| formula | space group | functional | remark | result | measured |
|---|---|---|---|---|---|
| orthorhombic NaCu₃Ti₄O₁₂ | #65 | r2SCAN | - | max. atomic moment 0.66 Bohr magnetons; magnetic polarization J 0.00 T; unsigned degree of spin polarisation at EF 0.00 %; magnetic energy difference ΔE = E_other − EFM (lowest-energy other order) -10 meV per magnetic atom | - |
| orthorhombic trichromium dicarbide | #62 | r2SCAN | - | max. atomic moment 1.64 Bohr magnetons; magnetic polarization J 0.00 T; unsigned degree of spin polarisation at EF 0.00 %; magnetic energy difference ΔE = E_other − EFM (lowest-energy other order) -50 meV per magnetic atom | - |
| orthorhombic Fe₅Al₆ | #71 | r2SCAN | - | max. atomic moment 2.47 Bohr magnetons; magnetic polarization J 0.00 T; unsigned degree of spin polarisation at EF 0.00 %; magnetic energy difference ΔE = E_other − EFM (lowest-energy other order) -16 meV per magnetic atom | - |
| Li17MnTiTa17O36 | Cm | r2SCAN | the magnetic order is undecided | max. atomic moment 4.08 Bohr magnetons; magnetic polarization J 0.09 T; magnetic energy difference ΔE = E_other − EFM (lowest-energy other order) 0.0 meV per magnetic atom | - |
| trigonal CaNi₅Pt₄₂ | #164 | r2SCAN | - | max. atomic moment 1.27 Bohr magnetons; magnetic polarization J 0.26 T; unsigned degree of spin polarisation at EF 22 %; magnetic energy difference ΔE = E_other − EFM (lowest-energy other order) 17 meV per magnetic atom | - |
| Cr12Ge6O27Cl4F2 | C2 | r²SCAN+U+rVV10 | - | max. atomic moment 2.41 Bohr magnetons; magnetic polarization J 0.00 T; magnetic energy difference ΔE = E_other − EFM (lowest-energy other order) -82 meV per magnetic atom | - |
| trigonal MnNiAl₂ | #164 | r2SCAN | - | max. atomic moment 3.34 Bohr magnetons; magnetic polarization J 0.00 T; unsigned degree of spin polarisation at EF 0.00 %; magnetic energy difference ΔE = E_other − EFM (lowest-energy other order) -142 meV per magnetic atom | Ni0.5Mn0.5Al (alloy, Pm-3m): saturation moment per atom 0.385 μB (4 K, vibrating sample magnetometry) |
| trigonal NiCuC | #164 | r2SCAN | the magnetic order is undecided | max. atomic moment 0.55 Bohr magnetons; magnetic polarization J 0.19 T; unsigned degree of spin polarisation at EF 39 %; magnetic energy difference ΔE = E_other − EFM (lowest-energy other order) 1 meV per magnetic atom | - |